Simulation summary

GaInHgTe4 in No. 39 by optB88-vdW -> ΔEf -0.31 eV per atom
MoZrN2 in No. 166 by PBE+rVV10L -> DOS within ~0.2 eV of EF 0.540 states/eV per atom, average Fermi velocity 4.800 10⁵ m/s
Ge3C in No. 156 by PBEsol -> frequency of the lowest Γ-point optical mode (negative values denote imaginary frequencies) 62.78 cm⁻¹
Cu3Au3Li4Ge2 in No. 8, +3.6% (010) biaxial strain, out-of-plane dimension fixed by PET-MAD-S 1.6 (machine-learned potential) -> total energy per atom referenced to zero strain 20.33 meV atom⁻¹, mean in-plane stress σ∥ (positive = tensile) 5.146 GPa
anatase HfO2 in No. 141 by vdW-DF -> cell volume per atom 14.5 Å³ per atom [experimental value: HfO2 (P21/c): volume = 11.53 Å³/atom (diffraction)]
Lu2Si2O7 in Fd-3m, on the lattice of Lu2Ti2O7 by PBEsol (remark: without LO-TO splitting) -> top zone-centre optical mode 638 cm⁻¹
HfSi2CGe2 in No. 156 by PBEsol (remark: doubtful: the cells may differ in a second way, such as a distortion that only some of them made, so their differences needn't come from the stated change) -> DOS within ~0.2 eV of EF 0.398 states/eV per atom
MoSe2, nanosheet by PBE -> CBM depth below vacuum 3.93 eV